Within r2SCAN, W$_2$NiBe$_2$Si in Cmcm, #63 is found to have an incompressibility of 262 GPa.

Within HSE06, HgHfF$_6$ in P$\bar{3}$1c, #163 is found to have a formation enthalpy of -3.03 eV atom⁻¹.

Within r²SCAN+rVV10, HgIn2Te2 in R-3m is found to have a net magnetization of 0.00 μB/atom.

Within r²SCAN+U, Mg$_3$NiO$_4$ in P4/mmm, #123 is found to have an atomic volume of 9.3 Å3/atom.

MnNi$_2$Pt in P4/mmm, #123 (transition: Curie) was studied in PBE force theorem, Monte Carlo, where its T$_C$ (magnetic force theorem) equals 741 K.

Within r2SCAN, TiIr$_2$Sn$_2$ in P$\bar{3}$m1, #164 is found to have a theoretical density of 12.01 g/cm3, an E$_{coh}$ of 5.60 eV atom⁻¹ and a density of states at the Fermi level of 0.056 per eV per atom.

Na$_2$NiCl$_4$ in Cmmm, #65 was studied in r²SCAN+U, where its formation enthalpy equals -1.62 eV atom⁻¹.

Within r2SCAN, Ni$_4$BeSi in P4/mmm, #123 is found to have an incompressibility of 225 GPa.

KCrAs$_2$Se$_7$ in C2, #5 was studied in r2SCAN, where its theoretical density equals 4.01 g/cm3, its energy above the lowest-energy combination of other phases equals 65 meV/atom and its E$_{coh}$ equals 2.95 eV atom⁻¹.

hexagonal VMnMgTe₃ in P6̄c2 (double counting: following, kelvin: 300) was studied in PBEsol+DMFT at 300 K, paramagnetic, where its DMFT gap in the paramagnetic phase equals 0.6 eV, its max. long-lived local moment m$_z$ (DMFT, PM phase) equals 4.8 μB and its maximum DMFT instantaneous local moment √⟨m_z²⟩ equals 4.78 μB.

Fe$_4$Co$_3$O$_2$ in I4/mmm, #139 was studied in PBE, where its net magnetization equals 2.06 μB/atom.

Within r²SCAN+rVV10, cubic perovskite CsYbF3 in Pm-3m is found to have a formation enthalpy of -3.64 eV atom⁻¹.

rutile TiO$_2$ in P4$_2$/mnm, #136 was studied in HSE06+D3, where its net magnetization equals 0.00 μB/atom.

CoN$_2$O$_2$F$_4$ in P$\bar{1}$, #2 was studied in r²SCAN+U+rVV10, where its net magnetization equals 0.33 μB/atom.

Within r²SCAN+U+rVV10, CuNi(OH)6 in P1 is found to have a maximum local magnetic moment of 0.97 μB, a saturation magnetisation μ_0M_s of 0.00 T and a FM stabilisation energy against the most favourable competing order of -73 meV per magnetic atom.

Experiment gives Rb2Se (Fm-3m) a density of 3.16 g/cm³ (cubic) and a cohesive energy of 2.78 eV per atom (heats of formation). antifluorite Rb$_2$Se in Fm$\bar{3}$m, #225 was studied in r²SCAN+rVV10, where its theoretical density equals 3.27 g/cm3, its energy above the lowest-energy combination of other phases equals -161 meV/atom and its E$_{coh}$ equals 2.72 eV atom⁻¹.

SrNi2Ge in P63/mmc was studied in PBEsol+DMFT at 600 K with a fixed double counting, where its magnetic-ion contribution to the states at the poorer edge of the DMFT gap (0 if there is no gap or a wide band sets it) equals 0.0 %.

Mn$_3$F$_8$ in P2$_1$/c, #14 was studied in r²SCAN+U+rVV10, where its net magnetization equals 1.18 μB/atom.

Within r2SCAN, EuZr(PO$_4$)$_2$ in C2/m, #12 is found to have a calculated minimum vertical gap between the valence and conduction bands of 0.27 eV.

Experiment gives Mn3In (gamma-brass (D8_2) type, I-43m) a saturation moment per atom of 0.038 μB (77 K). Within r2SCAN, Mn$_3$In in I4/mmm, #139 is found to have a maximum local magnetic moment of 4.07 μB, a saturation magnetisation μ_0M_s of 0.63 T, a modulus of the electron spin polarization P(E$_F$) of 1 % and a FM stabilisation energy against the most favourable competing order of -97 meV per magnetic atom.

Within r²SCAN+U, CrSnSbO$_6$ in P4$_2$nm, #102 is found to have an atomic volume of 11.2 Å3/atom.

Experimentally, ReO3 (Pm-3m) has a formation enthalpy of -605 kJ/mol, or -1.568 eV/atom (298 K). Within r2SCAN, cubic ReO3 in Pm-3m is found to have a formation enthalpy of -1.76 eV atom⁻¹.

Na$_2$Sb$_2$(C$_2$O$_4$)F$_6$ in C2/c, #15 was studied in r²SCAN+rVV10, where its theoretical density equals 3.81 g/cm3, its energy above the lowest-energy combination of other phases equals 25 meV/atom and its E$_{coh}$ equals 4.63 eV atom⁻¹.

Experiment gives GaSe (P-6m2) a formation enthalpy of -159 kJ/mol (298 K). GaSe in C2/m, #12 was studied in HSE06+D3, where its formation enthalpy equals -0.63 eV atom⁻¹.

Within r²SCAN+rVV10, MnNi$_4$Ge in F$\bar{4}$3m, #216 is found to have a maximum local magnetic moment of 3.94 μB, a saturation magnetisation μ_0M_s of 0.94 T, a modulus of the electron spin polarization P(E$_F$) of 52 % and a FM stabilisation energy against the most favourable competing order of 124.6 meV per magnetic atom.

V$_4$CN$_3$ in Pm$\bar{3}$m, #221 was studied in r2SCAN, where its net magnetization equals 0.00 μB/atom.

Within r2SCAN, RaRhO$_3$ in P6$_3$/mmc, #194 is found to have a theoretical density of 8.32 g/cm3, an E$_{coh}$ of 4.90 eV atom⁻¹ and a density of states at the Fermi level of 0.44 per eV per atom.

Gd$_6$MgSb$_2$ in P$\bar{6}$2m, #189 was studied in PBE, where its maximum local magnetic moment equals 7.41 μB, its saturation magnetisation μ_0M_s equals 2.07 T, its modulus of the electron spin polarization P(E$_F$) equals 25 % and its FM stabilisation energy against the most favourable competing order equals 45 meV per magnetic atom.

Within PBEsol+DMFT at 600 K with a fixed double counting, paramagnetic, cubic Laves phase HfCo$_2$ (double counting: fixed, kelvin: 600) is found to have a DMFT gap in the paramagnetic phase of 0.0 eV, a m*/m$_{band}$ (DMFT) of 1.4, a linear specific-heat coefficient γ (DMFT, per f.u.) of 16.2 mJ/(mol K²), a max. long-lived local moment m$_z$ (DMFT, PM phase) of 0.3 μB and a maximum DMFT instantaneous local moment √⟨m_z²⟩ of 1.49 μB.

Within HSE06, RbCu$_2$O$_2$F in I4$_1$md, #109 is found to have a calculated band gap of 3.53 eV.

Measurements on Eu2SiO4 (orthorhombic, Pnma) find a saturation moment per atom of 1.86 μB (single crystal, 0 K). Within r2SCAN, Eu$_2$SiO$_4$ in C222$_1$, #20 is found to have a net magnetization of 2.00 μB/atom.

Pb$_2$Mn$_7$O$_9$ in Immm, #71 was studied in r²SCAN+U, where its atomic volume equals 12.8 Å3/atom.